Formula & Space group & Theory & Volume [Å³ per atom] & measured \\
\hline
LaThTeBr5 & Pm & rev-vdW-DF2 & 31.2 & - \\
ScCoAl & Cmcm, orthorhombic & PBE & 15.4 & - \\
TlGaSe2-type thallium indium disulfide & - & r²SCAN & 28.4 & TlInS2 (P63/mmc): volume = 23.63 Å³/atom (diffraction) \\
VFe₂Co & Fm3̄m, cubic & r²SCAN & 12.1 & - \\
rubidium tetrabromoaurate & P2₁/c, monoclinic & r2SCAN+rVV10 & 32.6 & volume = 33.87 Å³/atom (diffraction) \\
manganese dioxide & Pa3̄, cubic & r²SCAN & 8.5 & MnO2 (P42/mnm): volume = 9.24 Å³/atom (diffraction) \\
ZrTa7SeS & P4/nmm & PBE & 19.0 & - \\
CsTlY₂S₄ & P2/m, monoclinic & HSEsol & 26.8 & - \\
LiPtAsS₂ & Cmc2₁, orthorhombic & PBE & 18.7 & - \\
RbLiZnCl₄ & I4̄, tetragonal & r2SCANh & 28.7 & - \\
Cs₃Li₂In₃Br₁₂ & Pm, monoclinic & r²SCAN & 32.4 & - \\
MnScO₃ & Pnma, orthorhombic & r2SCAN+U & 10.3 & - \\
alpha-Sr₂VO₄ & I4/mmm, tetragonal & r2SCAN+rVV10 & 12.9 & volume = 13.22 Å³/atom (diffraction) \\
Ni₅Be₃ & P4/mmm, tetragonal & PBEsol & 9.0 & - \\
LiGaAs₂O₇ & C2, monoclinic & r²SCAN & 11.3 & - \\
AgIn₂S₃Cl & R3̄m, rhombohedral & r2SCAN+rVV10 & 22.9 & - \\